Calculated properties

## MoMnFeGa (F-43m, no. 216)
r2SCAN results
second-order elastic constant C44: 138.2 GPa
Poisson's ratio νH in the Hill approximation: 0.286
longitudinal wave speed cL in a polycrystal: 6.755 km s⁻¹
isotropic aggregate VS: 3.699 km s⁻¹
elastic Debye temperature θD: 530.0 K

## La2Ir3Pd4 (Fmmm, no. 69)
PBEsol results
average volume per atom: 18.1 Å^3/atom

## LaCuGe (P-6m2, no. 187)
PBEsol results
crystallographic density Dx: 7.158 g/cm3
mean nearest-neighbour (NN) spacing: 2.684 Å
lattice parameter a: 4.203 Å
lattice constant c: 4.171 Å
mean distance d_avg of the 12 nearest atoms from the La site: 3.200 Å

## Hf2Mo3 (R-3m)
r2SCAN+SOC results
computed bandgap energy: 0.00 eV

## WMoS3Te, 2D sheet, in-plane εxx = εyy = +3.2%
PET-OMAD-S+D3(BJ) (machine-learned potential) results
strain energy per atom: 27.34 meV/atom
average in-plane stress σ2D (+ tensile, − compressive): 4.359 N/m

## Cu2MnGeS4 (I-42m, no. 121)
WC results
net spin moment: 0.62 μB/atom

## Cr3Rh4 (I4/mmm), +3% biaxial strain in the (001) plane
PBEsol results
remark: doubtful
strain energy per atom: 27.91 meV/atom

## Hg2ZnSSe2 (Cmc2_1, no. 36)
PBEsol results
average volume per atom: 25.3 Å^3/atom

## Pb3S2Te (C2/m, no. 12), C2/m site ordering
r2SCAN results
configurational energy (C2/c ordering taken as zero): -8.862 meV/atom

## α-O (C2/m), started as C2/m
rVV10+SOC results
computed bandgap energy: 1.50 eV

## BaRhIrSn2 (I-4m2, no. 119), under biaxial strain of +2.4% in the (100) plane
PBEsol results
average DOS within approximately ±0.2 eV of the Fermi level: 0.397 states/eV per atom
strain energy per atom: 9.290 meV/atom
mean biaxial stress (tension positive): 2.563 GPa

## LiMgCu12Al2 (Imm2, no. 44), under biaxial strain of +0.8% in the (010) plane
r2SCAN results
maximum distance from Li to its first-shell neighbors: 2.604 Å
perpendicular strain ε⊥ along the (010) normal: -0.418 %

## COTe (R3m, no. 160)
G0W0+BSE results
Eb (lowest direct exciton): 2.812 eV
lowest dipole-allowed exciton energy: 5.451 eV
index of refraction at 589 nm (excitons included): 1.734

## β-indium(II) selenide
SevenNet-l3i5+D3(BJ) (machine-learned potential) results
remark: without LO-TO splitting
highest phonon wavenumber at q = 0 (without LO–TO splitting): 215 cm^-1
experiment: highest zone-centre phonon 227 cm⁻¹ (micro-Raman at room temperature)

## KGeP (P6_3mc, no. 186)
evGW0@r2SCAN results
computed Eg (direct): 1.913 eV

## Ba2RuAu (R3m, no. 160)
PET-OMat-S (machine-learned potential) results
formation energy per atom: -0.05 eV per atom

## C8H14O4 (P1, no. 1)
HSE06+D3(BJ) results
computed Eg (direct): 6.902 eV
hole effective mass mh* harmonically averaged over directions: 3.062 m₀

## Mg3Zr2TaZn3Sn3 (P-1, no. 2), P-1-ordered, unlike-pair fraction 67%
r2SCAN results
average volume per atom: 19.0 Å^3/atom

## GeCoSi (Pnma)
LDA results
average DOS within approximately ±0.4 eV of the Fermi level: 0.511 states/eV per atom

## carbon dioxide (Pbcn, no. 60)
r2SCAN+D3(BJ)-ATM results
formation energy per atom: -1.40 eV per atom

## S (Pnnm)
GW (G₀W₀@r2SCAN) results
computed bandgap energy: 3.65 eV
experiment: S (Fddd): band gap 2.65 eV (298 K)

## BaLaAlO4 (I4mm, no. 107)
PET-OMat-S (machine-learned potential) results
minimum optical phonon frequency ω_min at the Γ point (imaginary modes negative): 104.9 cm^-1

## CdHgTiSe4 (I-4, no. 82)
PET-MAD-S 1.6 (machine-learned potential) results
bulk elastic modulus: 28 GPa

## V3W5 (Im-3m, no. 229)
r2SCAN results
lattice parameter a: 6.198 Å
crystallographic density Dx: 14.95 g/cm3
mean nearest-neighbour (NN) spacing: 2.684 Å
minimum distance from V to its nearest neighbors: 2.684 Å
maximum distance from V to its first-shell neighbors: 2.684 Å

## Ni2Co7 (Immm, no. 71), under biaxial strain of +1% in the (100) plane
PBEsol results
net spin moment: 1.41 μB/atom

## HfSn2SSe5 (P3m1, no. 156)
HSE06+D3 results
average electron effective mass: 0.40 m₀

## Ti4ZrC4 (I4/m)
r2SCAN results
average volume per atom: 12.0 Å^3/atom

## zinc tin trioxide (Amm2, no. 38)
rigid-ion Morse (force field) results
average volume per atom: 16.6 Å^3/atom

## In3Al2PSb4 (C2, no. 5), under biaxial strain of -3% in the (001) plane
PBEsol results
computed Eg (direct): 0.635 eV

## CaCrBr6 (R-3, no. 148)
PBEsol results
remark: without LO-TO splitting
highest phonon wavenumber at q = 0 (without LO–TO splitting): 244 cm^-1

## Sc5SeS4 (Immm, no. 71)
r2SCAN results
elastic Debye temperature θD: 476.3 K

## Ba4AsSe3 (Pm-3m, no. 221)
PBEsol results
bulk elastic modulus: 39 GPa